compound & space group & case & theory & remark & result & observed \\
\hline
Bi3SbS4Br4 & P1 & - & r2SCAN+D3(BJ) & - & ρ 5.936 g/cm3; mean nearest-neighbor separation 2.711 Å; unit-cell parameter a 6.362 Å; unit cell dimension b 7.317 Å; cell parameter along the c axis 7.980 Å; mean nearest-neighbour (NN) distance of antimony for a coordination number of 5 2.795 Å & - \\
BaSbO3 & R-3 & - & BEEF-vdW & - & calculated VBM–CBM gap 0.77 eV & BaSbO3 (breathing-distorted cubic perovskite, Fm-3m): smallest direct gap = 2.54 eV (powder, 300 K, diffuse reflectance spectroscopy) \\
Sc2IrCu & Fm-3m & - & LAK & - & density of states N(E) averaged over approximately E$_F$ ± 0.2 eV 0.515 states/eV per atom; average Fermi velocity 5.203 10⁵ m/s & - \\
scandium gallium aluminum nitride ScGa$_2$AlN$_4$ & #25 & - & PBEsol & - & electron effective mass 0.29 m_0 & - \\
CrIr$_5$ intermetallic & #189 & - & HSE06 & - & mean atomic volume 13.5 Å³/atom & - \\
Rb2Zn2AsSb & P-6m2 & - & GAM & without LO-TO splitting & highest-frequency Γ mode without LO–TO splitting 186 1/cm & - \\
strontium cadmium antimonide Sr$_2$CdSb$_2$ & #36 & +1% uniaxial strain along [001] & HSE06 & without LO-TO splitting & highest-frequency Γ mode without LO–TO splitting 150 1/cm & - \\
PdNi$_2$Zn intermetallic & #123 & - & HSE03 & - & mean atomic volume 13.2 Å³/atom & - \\